[r2SCAN] SrCaNI in R3m, neutral strontium-on-calcium antisite defect, periodic cell with 28 atoms: average displacement of first-nearest-neighbor atoms away from the defect site = 0.064 angstrom, max. displacement of host atoms = 0.072 angstrom
[HSE12+SOC] BiCoO3 in Pnma: calculated Eg = 2.12 eV [expt.: BiCoO3 (tetragonal perovskite, P4mm): band gap 1.7 eV (powder, soft X-ray emission and absorption)]
[r²SCAN+D3(BJ)] PoSbBr in P3m1: unit cell dimension a = 4.256 angstrom, cell parameter along the c axis = 6.590 angstrom
[BLYP] MgO in P63mc, (11-20) surface, 8.1 Å film: ionization potential (IP) = 5.29 eV [expt.: MgO (Fm-3m): ionisation energy 6.7 eV (MIES)]
[PET-OMat-S (machine-learned potential)] Zr4CoAg in P4/mmm, (110) surface, 9.0 Å film: surface energy = 1.45 J/m²
[r²SCAN+rVV10] InGa3Al2N6 in P31m: electron effective mass = 0.22 m₀
[HSE03] V6WMo in Amm2: mean density of states in a window of roughly ±0.4 eV centred on EF = 0.994 states/eV per atom
[PBEsol] YScCTe in P63mc, neutral carbon self-interstitial, periodic cell with 32 atoms: mean density of states in a window of roughly ±0.4 eV centred on EF = 0.300 states/eV per atom